Compound & Space group & System & Functional & Remark & Result & measured \\
\hline
tetragonal SrPbRu2O6 & I-42m, no. 121 & - & PBE & - & formation energy -1.36 eV/atom & - \\
GeSiN2O & Cm & - & PBEsol & doubtful & hole mass (harmonic mean over directions) 3.098 m_e & - \\
monoclinic In2Ga3Al3N8 & Pm, no. 6 & (001) biaxial strain, ε = -2% & HSE06@PBE & - & calculated smallest direct gap 2.132 eV & - \\
tetragonal Ba2SrZr3O9 & P4/mmm, no. 123 & - & r2SCAN & - & density 5.879 g/cm³; mean distance to the nearest neighbour 2.259 Å; lattice constant a 4.188 Å; lattice constant c 12.56 Å; mean distance from the Zr site to its 6 nearest neighbours 2.094 Å & - \\
tetragonal CaSn2ZnO4 & I4mm, no. 107 & (001) biaxial strain, ε = +1% & PET-OMAD-S+D3(BJ) (machine-learned potential) & - & volume 16.6 Å³/atom & - \\
monoclinic GaAl4As5 & Cm, no. 8 & -3% [001] uniaxial strain, lateral dimensions fixed & PBE0@PBE & - & calculated smallest direct gap 3.043 eV & - \\
monoclinic Ge3Si & C2/m, no. 12 & - & PET-OMAD-S (machine-learned potential) & without LO-TO splitting & highest zone-center phonon frequency 446 cm-1 & - \\
hexagonal K5NaSe3 & P-62m, no. 189 & - & r2SCAN & - & formation energy -1.12 eV/atom & - \\
ScBiSe2Te & - & ultrathin sheet & PET-MAD-S 1.6+D3(BJ) (machine-learned potential) & - & mean in-plane Young's modulus of the sheet 65.61 N/m & - \\
BaLaMnO4 & Aem2 & - & r2SCAN & - & calculated gap between filled and empty bands at the mesh's k-points, which can be wider than the band gap (0 if under 0.1 eV) 0.00 eV & - \\
CoNiSe2 & P-3m1 & - & PBE & - & calculated band gap 0.00 eV & - \\
rock-salt yttrium monosulfide & - & - & PBEsol & - & density of states within about 0.2 eV of the Fermi level 0.437 states/eV per atom; mean Fermi velocity 9.025 10⁵ m/s; Drude plasma energy (mean over directions) 6.966 eV; resistivity times mean free path, ρλ (mean over directions) 9.720 10⁻¹⁶ Ω m² & - \\
orthorhombic Zr3Nb3Ga2 & Pmm2, no. 25 & - & PBEsol & - & formation energy -0.23 eV/atom & - \\
orthorhombic Nb3MoO8 & C222, no. 21 & +1.5% [001] uniaxial strain & PBEsol & - & lattice constant a 5.600 Å; lattice constant b 8.563 Å; lattice constant c 5.749 Å; density 6.055 g/cm³; mean distance to the nearest neighbour 1.985 Å; shortest distance from O to its first shell of neighbours 1.945 Å & - \\
orthorhombic Ta2CSi & Pmmn, no. 59 & at a pressure of 3 GPa & PBE & - & density of states within about 0.2 eV of the Fermi level 0.526 states/eV per atom & - \\
Al2S3 & Cc & on the lattice of Al2Se3 & PBE0@PBE & - & calculated band gap 4.35 eV & unstrained Al2S3 (P61): band gap 4.1 eV \\
cubic perovskite PTO & - & - & PBE & without LO-TO splitting & highest zone-center phonon frequency 462 cm-1 & PbTiO3 (tetragonal, P4mm): highest zone-centre phonon 794 cm⁻¹ (single crystal, A1(LO3) mode, Raman) \\
ScInAlN3 & P3m1 & -0.5% biaxial strain in the (0001) plane & WC & - & volume 10.6 Å³/atom & - \\
wurtzite CuCl & P63mc & - & PBE & - & volume 20.0 Å³/atom & volume 21.25 Å³/atom (diffraction) \\
tetragonal BaTiO3 & P4mm & -2.4% biaxial strain in the (001) plane & PBE & - & lowest optical phonon at the zone centre (negative if imaginary) 145.0 cm⁻¹; mean electronic relative permittivity 5.497; long-wavelength refractive index (mean over directions) 2.345; birefringence (extraordinary less ordinary index) -0.237 & unstrained BaTiO3 (P4mm): electronic permittivity 5.76 (square of refractive index), refractive index 2.39 (single crystal, wavelength not explicitly stated), size of the birefringence 0.064 (single crystal, at 600 nm) \\
trigonal CdZn5S4Se2 & P3m1, no. 156 & - & MACE-MPA-0+D3(BJ) (machine-learned potential) & - & elastic constant C44 20.96 GPa; Poisson's ratio (Hill average) 0.337; longitudinal speed of sound in a polycrystal 4.693 km/s; transverse speed of sound in a polycrystal 2.328 km/s; elastic Debye temperature 279.9 K & - \\
tetragonal LuYGa2O6 & P4/mmm, no. 123 & - & SevenNet-0 (machine-learned potential) & - & volume 11.2 Å³/atom & - \\
triclinic LuTaO4 (lutetium tantalate) & P1, no. 1 & - & HSEsol & doubtful: it includes the strain energy of another functional's geometry & energy relative to the P2/c order 81.04 meV/atom & - \\
CdLiBi & P4/nmm & - & rev-vdW-DF2 & - & lowest optical phonon at the zone centre (negative if imaginary) 39.38 cm⁻¹ & - \\
SnSiO4 & Cmmm & - & LDA & - & lowest optical phonon at the zone centre (negative if imaginary) 134.5 cm⁻¹; mean electronic relative permittivity 3.978; long-wavelength refractive index (mean over directions) 1.995 & - \\
orthorhombic YScAlN3 & Imm2, no. 44 & - & SCAN & - & hole mass (harmonic mean over directions) 0.402 m_e & - \\
orthorhombic Li3SbO4 (lithium orthoantimonate) & Pmn21, no. 31 & - & PBE & - & hole mass (harmonic mean over directions) 1.216 m_e & - \\
cubic LaAlO3 & Pm-3m & +2% uniaxial strain along [001] & GW (G₀W₀@PBE) & - & calculated band gap 4.42 eV & unstrained LaAlO3 (perovskite, R-3c): band gap 5.6 eV \\
rock-salt ferrous oxide & - & (001) biaxial strain, ε = +1% & LDA & - & mean Fermi velocity 3.045 10⁵ m/s; largest spin moment on one atom 3.387 μB; energy relative to the unstrained cell 0.842 meV/atom; mean in-plane stress, positive in tension 1.553 GPa & FeO (Fm-3m): ordered moment 4.03 μB (for Fe, for the composition Fe₀.₉₉O, at 8 K, by neutron diffraction, on a powder) \\
tetragonal ZrTiO4 (zirconium titanate) & I-4m2, no. 119 & (001) biaxial strain, ε = +2% & PBE & - & lowest optical phonon at the zone centre (negative if imaginary) -232.8 cm⁻¹; mean electronic relative permittivity 5.639 & - \\
InGaP2 & P3m1 & -0.8% biaxial strain in the (0001) plane & PBE+D3 & - & calculated smallest direct gap 0.571 eV & unstrained Ga0.5In0.5P (alloy, F-43m): band gap 1.9 eV (298 K, direct, disordered, lattice-matched to GaAs, spectroscopic ellipsometry) \\
orthorhombic GeHfO4 & Cmmm, no. 65 & -1.6% [001] uniaxial strain & HSE06@PBE & - & calculated smallest direct gap 3.251 eV & - \\